Calculated properties

At the DFT-PBE level, PbPt$_{6}$Sb (P4/mmm) (+0.75% uniaxial strain parallel to [110]) shows a strain energy of 0.275 meV per atom and a uniaxial stress (tension positive) of 0.563 GPa. At the DFT-PBE level, Ge5Si9 (R3m) (+3% biaxial strain in the (10-10) plane, other dimensions held) shows a theoretical direct band gap of 0.536 eV. According to PET-MAD-S 1.6 (machine-learned potential), AlSc$_{5}$Y$_{2}$N$_{8}$ (P4/mmm) (remark: without LO-TO splitting) has an ω$_{max}$(Γ) of 645 cm-1. At the SevenNet-0 (machine-learned potential) level, CoNiF4 (Cmmm) shows a VRH shear modulus G of 25.97 GPa and a Young's modulus E in the Hill approximation of 71.24 GPa. According to PBE+D3(BJ), NaSbBr2Cl2 (Pm) (+1% biaxial strain in the (100) plane) has a theoretical direct band gap of 2.142 eV. According to DFT-PBE, SnAuIn$_{3}$ (Cm) has a V/N of 26.2 A^3/atom. Measurements on Ag2S (P21/c) find a formation enthalpy of -7.6 kcal/mol, or -0.11 eV/atom (298 K). At the MACE-MPA-0+D3(BJ) (machine-learned potential) level, Ag$_{2}$S (Cmcm) (relaxed from Cmcm) (remark: doubtful: it relaxed to a cell whose proportions differ from the given one's by over 8%) shows a ΔH$_{f}$ of -0.07 eV per atom. According to DFT-r2SCAN, Co$_{6}$WTa (P$\bar{6}$m2) (+2.4% uniaxial strain parallel to [11$\bar{2}$0]) has a theoretical band gap E$_{g}$ of 0.00 eV. According to rev-vdW-DF2, Ge2BiSbS5 (R3m) (+3% uniaxial strain along [1-100]) has a V/N of 23.7 A^3/atom. At the DFT-HSE06 level, NbLiS$_{3}$ (R3c) shows a theoretical band gap E$_{g}$ of 1.43 eV. According to WC, Al$_{2}$YLaO$_{6}$ (I$\bar{4}$2m) (pressurized to 16 GPa) has a theoretical band gap E$_{g}$ of 3.62 eV. At the DFT (LDA) level, Cu2SeCl2 (Pmmm) shows a V/N of 21.5 A^3/atom. According to DFT-PBE, HfGeO$_{4}$ (P$\bar{4}$m2) (pressurized to 8 GPa) (remark: doubtful) has a directionally averaged hole effective mass (harmonic mean) of 1.613 m₀. As measured, MgB2 (P6/mmm) has a shear modulus of 115.6 GPa (polycrystal, 295 K, resonant ultrasound spectroscopy) and a Young's modulus of 273.5 GPa (ceramic, resonant ultrasound spectroscopy). At the DFT-PBE level, AlB2-type MgB2 (P6/mmm) shows a DOS at E$_{F}$ of 0.237 states/eV per atom, an average Fermi velocity of 8.345 10⁵ m/s, a VRH shear modulus G of 119.5 GPa, a Young's modulus E in the Hill approximation of 282.4 GPa, a C$_{11}$ of 425.4 GPa and a C$_{12}$ of 52.49 GPa. At the PET-MAD-S 1.6 (machine-learned potential) level, AlInSb$_{2}$ (P$\bar{4}$m2) (+4.5% shear deformation between [001] and [110]) shows a frequency of the lowest Γ-point optical mode (negative values denote imaginary frequencies) of 48.82 cm-1. At the DFT-PBEsol level, Pb$_{2}$Cs$_{2}$Cl$_{3}$IBr$_{2}$ (Pmm2) (+2% (001) biaxial strain, out-of-plane dimension fixed) shows an effective mass of electrons of 0.24 m₀. At the PET-OMAD-S (machine-learned potential) level, ZrGeSiN4 (Cm) (remark: without LO-TO splitting) shows an ω$_{max}$(Γ) of 964 cm-1. According to DFT-PBE, AuGe$_{2}$ (Fm$\bar{3}$m) has a near-Fermi-level density of states (DOS, window half-width ≈ 0.2 eV) of 0.523 states/eV per atom and an average Fermi velocity of 8.647 10⁵ m/s. According to DFT-PBEsol, WGe$_{2}$ (I4/mmm) (pressurized to 3 GPa) has a V/N of 14.7 A^3/atom. At the DFT-PBE level, Hf2SnO6 (Immm) shows a V/N of 11.1 A^3/atom. According to PBE+U, NiMgK$_{2}$F$_{6}$ (P4/mmm) has a V/N of 13.3 A^3/atom. At the r²SCAN+D3(BJ) level, As$_{4}$S$_{4}$TeSe (Imm2) (+1.5% uniaxial strain parallel to [100]) shows a V/N of 28.7 A^3/atom. Experimentally, SnAuLi2 (F-43m) at ambient pressure has a volume of 16.68 Å³/atom (diffraction). At the SCAN level, SnAuLi$_{2}$ (F$\bar{4}$3m) (pressurized to 1.5 GPa) shows a V/N of 16.0 A^3/atom. According to DFT-PBEsol, HgZnS$_{2}$ (P$\bar{4}$m2) (lattice fixed to that of CdHgS$_{2}$) has an average nearest-neighbor distance of 2.494 Å and a mean Zn-site bond distance (CN = 4) of 2.447 Å. According to r²SCANh, AlSc$_{2}$N$_{3}$ (Immm) (+3% (001) biaxial strain) has a theoretical band gap E$_{g}$ of 1.57 eV. In experiments on TiCs2F6 (P-3m1), the volume is 18.59 Å³/atom (295 K, diffraction). At the PET-MAD-S 1.6 (machine-learned potential) level, TiCs$_{2}$F$_{6}$ (P$\bar{3}$m1) shows a V/N of 18.2 A^3/atom. According to revTPSS, Zn$_{2}$MgS$_{2}$Se (P3m1) has a directionally averaged hole effective mass (harmonic mean) of 0.366 m₀. At the GW (G0W0@PBEsol) level, AlScN$_{2}$ (P3m1) shows a theoretical direct band gap of 4.493 eV. At the DFT-PBEsol level, InSc$_{6}$N$_{7}$ (R$\bar{3}$m) shows a ΔH$_{f}$ of -1.76 eV per atom. At the DFT-PBEsol level, SnCuO$_{3}$ (R32) shows a ΔH$_{f}$ of -1.16 eV per atom. At the DFT-PBEsol level, LuScSi$_{2}$O$_{7}$ (C2) shows a directionally averaged hole effective mass (harmonic mean) of 3.045 m₀. According to DFT-PBE, hexagonal diamond Si (P63/mmc) (+0.5% biaxial strain in the (10-10) plane) has a frequency of the lowest Γ-point optical mode (negative values denote imaginary frequencies) of 104.1 cm-1.